* antimony selenoiodide (space group Pnma, orthorhombic), using the r2SCAN-rVV10 relaxed structure: G₀W₀@HSE06 theoretical lowest direct bandgap 2.34 eV
* L12 ZrRh3: vdW-DF2 c33 256 GPa, c44 109 GPa, c66 109 GPa
* scheelite-type barium molybdate (space group I4_1/a, tetragonal): r²SCAN+D4 shear modulus of a randomly oriented polycrystal 26.3 GPa, orientation-averaged Young's modulus 69.5 GPa, Poisson's ratio (polycrystalline average) 0.323, c11 100 GPa, c12 59.0 GPa, c13 46.5 GPa
* zircon-type lutetium orthovanadate (space group I4_1/amd, tetragonal): PBE+U enthalpy of formation -3.13 eV per atom
* chalcopyrite copper aluminum diselenide: r²SCAN0 lattice parameter a 5.607 angstrom, c lattice constant 10.993 angstrom [measured: a = 5.606, c = 10.901 Å (chalcopyrite)]
* sillenite Bi12GeO20: DFT-LDA mean atomic volume 15.1 Å^3/atom [measured: volume 15.82 Å³/atom (diffraction)]
* chalcopyrite copper gallium telluride, using the r2SCAN-rVV10 relaxed structure: PBEsol-1/2 theoretical lowest direct bandgap 1.19 eV [measured: band gap 1.18 eV (chalcopyrite)]
* C15 Laves phase CeIr2: HSEsol lattice parameter a 7.573 angstrom [measured: a = 7.581 Å (single crystal, single-crystal X-ray diffraction)]
* thallium gallium telluride (space group I4/mcm, tetragonal): vdW-DF3-opt2 mean atomic volume 30.6 Å^3/atom [measured: volume 30.48 Å³/atom (diffraction)]
* antimony(III) oxide (space group Fd-3m, cubic): PET-OMat (a learned potential that was trained on PBE), at its own relaxed structure and not DFT's enthalpy of formation -1.31 eV per atom [measured: formation enthalpy -344.3 kcal/mol for Sb4O6 (senarmontite, 298 K)]
* Ru2VSi (space group Fm-3m): PBE0 theoretical lowest direct bandgap 1.70 eV
* thallium arsenic selenide (space group R3m, rhombohedral): HSE06+D3 bulk modulus K 27 GPa
* α-GeTe (space group R3m): HSEsol enthalpy of formation -0.06 eV per atom [measured: formation enthalpy -49.6 kJ/mol, or -0.257 eV per atom (at 298 K)]
* ScF3 (space group Pm-3m): vdW-DF3-opt2 bulk modulus K 94 GPa [measured: bulk modulus 60 GPa (powder, high-pressure diffraction in silicone oil)]
* MgGa2S4 (space group C2/c): HSE theoretical lowest direct bandgap 3.21 eV
* fcc calcium: PBE0 c33 24.4 GPa, c44 19.0 GPa, c66 19.0 GPa [measured: C44 16.3 GPa (fcc, single crystal, 295 K)]
* CsDyCdSe3 (space group Cmcm, orthorhombic): r²SCAN+D3 lattice parameter a 4.240 angstrom, b 15.873 angstrom, c lattice constant 11.066 angstrom [measured: a = 4.242, b = 15.827, c = 11.083 Å (153 K, diffraction, on the paper's own axes)]
* Dy4GaSbS9 (space group Aea2, orthorhombic): PBE0 lattice parameter a 13.464 angstrom, b 13.819 angstrom, c lattice constant 14.101 angstrom [measured: a = 13.476, b = 13.81, c = 14.011 Å (293 K, diffraction, on the paper's own axes)]
* m-gallium telluride: B3LYP (remark: it relaxed far from the starting structure) high-frequency dielectric constant ε_∞ 4.97 [measured: electronic permittivity 6.2]
* K3Cu3Th2S7 (space group Cmcm, orthorhombic), single point on the r2SCAN geometry: DD-RSH-CAM with spin-orbit coupling theoretical band gap E_g 3.11 eV [measured: optical gap 2.49 eV (at an unstated temperature, by optical spectroscopy)]
* kesterite Cu2ZnGeS4 (space group I-4), on the r2SCAN structure: GLLB-SC theoretical lowest direct bandgap 1.80 eV [measured: band gap 2.25 eV (single crystal, spectroscopic ellipsometry at room temperature)]
* A15 trivanadium silicide: r²SCAN lattice parameter a 4.686 angstrom [measured: a = 4.722 Å (A15)]
* perovskite KZnF3 (space group Pm-3m): BEEF-vdW lattice parameter a 4.168 angstrom [measured: a = 4.058 Å (cubic perovskite)]
* fluorite terbium dioxide (space group Fm-3m, cubic): MACE-MPA-0 (a learned potential that was trained on PBE), at its own relaxed structure and not DFT's (remark: in space group I4/mmm) mean atomic volume 13.8 Å^3/atom [measured: volume 11.85 Å³/atom (diffraction)]
* antifluorite Be2B (space group Fm-3m): rev-vdW-DF2 bulk modulus K 147 GPa [measured: bulk modulus 124 GPa (298 K, adiabatic)]
* molybdenum diiodide (space group Cmce, orthorhombic): r²SCAN enthalpy of formation -0.47 eV per atom [measured: formation enthalpy -105 kJ/mol, or -0.363 eV/atom]
* Heusler Co2FeGe (space group Fm-3m): BEEF-vdW enthalpy of formation -0.15 eV per atom [measured: formation enthalpy -0.12 eV per atom (give or take 0.022, at 298 K, by direct synthesis calorimetry)]
* chromic sulfate (space group R-3, rhombohedral): PBE0 theoretical band gap E_g 5.59 eV
* Cs2CdSn3Se8 (space group P2_12_12_1, orthorhombic): r²SCANh theoretical band gap E_g 2.29 eV [measured: band gap 2.16 eV (orthorhombic)]
* beta-brass (CuZn): MS2 enthalpy of formation -0.11 eV per atom [measured: formation enthalpy -23.45 kJ/mol (β′, 298 K)]
* copper: PET-MAD, Reuss's bound at 300 K, on a structure that the potential relaxed and DFT didn't bulk modulus K 123 GPa [measured: bulk modulus 137.8 GPa]
* ThMn12-type titanium beryllide: HSEsol c33 336 GPa, c44 143 GPa, c66 126 GPa